DFT results

ordered CaTe0.5Se0.5 [P63/mmc, hexagonal] by HSE06 -> computed VBM–CBM gap 2.4 eV
Zn2BeCrN4 [I-4, tetragonal] by r2SCAN -> magnetic moment per atom 0.0 μB/atom
SnO [R3c] by optB86b-vdW -> cell volume per atom 20 Å³ per atom; vs measured: SnO (P4/nmm): volume = 18.13 Å³/atom (296 K, diffraction)
(SBr2)(POBr2Cl) [P21/m, monoclinic] by r2SCAN+D4 -> cell volume per atom 31 Å³ per atom
HgCo2O4 [Fd-3m] by r2SCAN -> modulus of rigidity (G) 51 GPa, Young's modulus E 141 GPa
CaFe2O4-type SrSc2O4 by r2SCAN -> mass density 4.60 g/cm3, formation energy ΔE_cp relative to the most competing phases -42 meV per atom, cohesive energy of the solid 6.68 eV/atom; vs measured: density = 4.59 g/cm³
TcO2 [Pbcn, orthorhombic] by r2SCAN -> computed minimum direct band gap 0.63 eV
FeSbO4 [P21/c, monoclinic] by r2SCAN+rVV10 -> current spin polarization along the optimal direction 0.0 %, largest altermagnetic band splitting 0.00 eV, mean altermagnetic spin-splitting energy ⟨ΔE⟩ 0.000 eV, E(lowest non-altermagnetic order) − E(lowest altermagnetic order) -3.4 meV per magnetic atom
Sc3Ga [Pm-3m] by PBE -> heat of formation -0.3 eV/atom
Li7Ti2Ag6 [P-3m1, trigonal] by r2SCAN -> mass density 5.18 g/cm3, cohesive energy of the solid 2.56 eV/atom, electronic DOS g(E_F) 0.495 per eV per atom
CsCoCl3 [Pm-3m, cubic] by r2SCAN+U+rVV10 -> heat of formation -1.6 eV/atom
CuNi6O8 [Immm, orthorhombic] by r2SCAN -> largest local moment 1.57 μ_B, magnetization 0.07 T, abs(P(E_F)) 46 %, energy change from FM to the most stable non-FM ordering -110 meV per magnetic atom